Formula & Space group & System & Method & Remark & Result & observed \\
\hline
K2NiF4-type strontium orthotitanate & - & shear strain of +1.5% between the [001] and [110] directions & GGA-PBEsol & without LO-TO splitting & highest zone-center phonon frequency 557 cm⁻¹ & unstrained Sr2TiO4 (I4/mmm): highest zone-centre phonon = 578 cm⁻¹ (powder, Raman) \\
Ag1 Al3 Zr4 & I4/mmm & - & r2SCAN-L & - & formation energy -0.35 eV per atom & - \\
Al1 As2 Bi3 In4 & Imm2 & - & LDA & - & calculated band gap 0.00 eV & - \\
Fe1 V5 & Cmmm & - & HSE & without LO-TO splitting & highest zone-center phonon frequency 344 cm⁻¹ & - \\
In1 Ni2 Pd1 Sb1 & P3m1 & - & AM05 & - & volume 16.0 Å³ per atom & - \\
KNa2BN2 & I4/mmm & - & GGA-PBEsol & - & volume 15.1 Å³ per atom & - \\
LiCuIn2Te3Se & Cm & - & PBEsol+U & doubtful: it includes the strain energy of another functional's geometry & energy of mixing from LiCuIn2Te4 and LiCuIn2Se4 in the I-42m structure 5.382 meV/atom & - \\
Bi2 La2 P1 Sb1 Y2 & P2/m & - & WC & doubtful: it includes the strain energy of another functional's geometry & energy of mixing from La4PSbBi2 and Y4PSbBi2 in the P2/m structure 20.80 meV/atom & - \\
Al1 Ga1 Ti1 V1 & Pmmm & - & HSE & - & transverse speed of sound in a polycrystal 3.746 km/s; elastic Debye temperature 506.0 K & - \\
Br4 Cs2 In1 K1 & P2/m & pressure: 6 GPa & r²SCAN & - & longest distance from Br to its first shell of neighbours 3.400 Å; change in volume -22.35 % & - \\
Cu1 Gd1 O2 & P6$_{3}$/mmc & pressure: 1.5 GPa & GGA-PBEsol & - & largest spin moment on one atom 6.839 μB & - \\
Fr2CuAgS3O & Cm & - & GGA-PBEsol & doubtful & mean electronic relative permittivity 5.402; long-wavelength refractive index (mean over directions) 2.324 & - \\